Calculated properties

At the PET-MAD-S 1.6 (machine-learned potential) level, RhGaS (space group Pmn21) (+2% uniaxial strain along [010]) shows a volume of 16 Å^3/atom.
At the PBEsol level, Sn4Pb2Te3Se3 (space group #12) (remark: doubtful: it relaxed to a cell whose proportions differ from the given one's by over 8%) shows a volume of 29 Å^3/atom.
According to PBEsol, SnGeSeTe (space group #160) (at 1 GPa) has a volume of 26 Å^3/atom.
At the PET-OMAD-S+D3(BJ) (machine-learned potential) level, Sn3Ti2S7Se3 (space group #156) (-1.5% uniaxial strain along [11-20]) shows a volume of 20 Å^3/atom.
At the HSE06 level, InCo5 (space group #189) (remark: doubtful) shows a volume of 13 Å^3/atom.
According to MACE-MPA-0 (machine-learned potential), Zr4BN3 (space group Pm-3m) has a volume of 13 Å^3/atom.
According to SevenNet-l3i5 (machine-learned potential), RhMnHf2 (space group #123) (+0.8% uniaxial strain along [110]) has a volume of 17 Å^3/atom.
At the HSE06+D3 level, tungstenite (WS2) (space group #194) shows a volume of 18 Å^3/atom. When it is measured, the volume is 17.68 Å³/atom (diffraction).
At the HSE06 level, Cd4Zn2SeTe5 (space group #156) (+1.5% biaxial strain in the (0001) plane) shows a volume of 33 Å^3/atom.
At the SCAN level, RbBa2SbO (space group P4/mmm) shows a volume of 32 Å^3/atom.
At the CHGNet 0.3.0 (machine-learned potential) level, ZrTe (space group #187) (-0.75% uniaxial strain along [11-20]) (remark: doubtful: it relaxed to a cell whose proportions differ from the given one's by over 8%) shows a volume of 24 Å^3/atom. When unstrained ZrTe (P-6m2) is measured, the volume is 23.63 Å³/atom (diffraction).
According to r2SCAN+SOC, AlAu2 (space group #36) has a volume of 17 Å^3/atom.
According to MACE-MPA-0 (machine-learned potential), BC8 Si (-1.5% uniaxial strain along [001]) has a volume of 18 Å^3/atom. In the lab, unstrained Si (Ia-3) shows a volume of 18.26 Å³/atom (diffraction).
According to PET-MAD-S 1.6 (machine-learned potential), CdHgZn2Se3Te (space group P1) has a volume of 27 Å^3/atom.
At the SOGGA11 level, Cd2CaRb2Te4 (space group #12) shows a volume of 43 Å^3/atom.
At the PBEsol level, Cs2GeClBr5 (space group #107) shows a volume of 33 Å^3/atom.
According to MS-PBEl, GaNiTa (space group #216) (+2% biaxial strain in the (001) plane) has a volume of 16 Å^3/atom.
At the Tersoff (force field) level, BeO (space group P42/mnm) shows a volume of 8 Å^3/atom. As measured, BeO (P42/mnm) has a volume of 6.97 Å³/atom (diffraction).
According to PET-MAD-S 1.6 (machine-learned potential), Cs3K3TeS2Se3 (space group R3) has a volume of 40 Å^3/atom.
At the MACE-MPA-0 (machine-learned potential) level, GeZr2C3 (space group P3m1) shows a volume of 15 Å^3/atom.
At the HISS level, GaCuRhCa2 (space group #44) (at 0.5 GPa) shows a volume of 21 Å^3/atom.
At the PBEsol level, Cu3Ni2Ag (space group #191) shows a volume of 13 Å^3/atom.
At the r2SCAN level, GaPdY2 (space group #38) shows a volume of 23 Å^3/atom.
At the PET-OMAD-S+D3(BJ) (machine-learned potential) level, Li6S2Se (space group #139) (+1.5% biaxial strain in the (001) plane) shows a volume of 15 Å^3/atom.
According to PET-OMat-S (machine-learned potential), TlPF6 (space group #166) (+0.8% biaxial strain in the (0001) plane) has a volume of 16 Å^3/atom. Experiment gives unstrained TlPF6 (Pa-3) a volume of 15.64 Å³/atom (diffraction).
According to HSE12, Ga2Ag2LaSr (space group #164) (+2.4% uniaxial strain along [11-20]) has a volume of 26 Å^3/atom.
At the LDA level, KSnAs (space group P3m1) shows a volume of 30 Å^3/atom. Experiment gives KSnAs (P63mc) a volume of 31.13 Å³/atom (diffraction).
At the WC level, In4AgAu (space group #123) shows a volume of 24 Å^3/atom.
At the vdW-DF-C09 level, AuNaF6 (space group #148) shows a volume of 13 Å^3/atom.
At the HSE06 level, Al2ScRb3Sb3H3 (space group #146) shows a volume of 29 Å^3/atom.
According to WC, Pb3Sn2Se2Te3 (space group R3m) has a volume of 31 Å^3/atom.
According to rev-vdW-DF2, SnCeO4 (space group #123) has a volume of 13 Å^3/atom.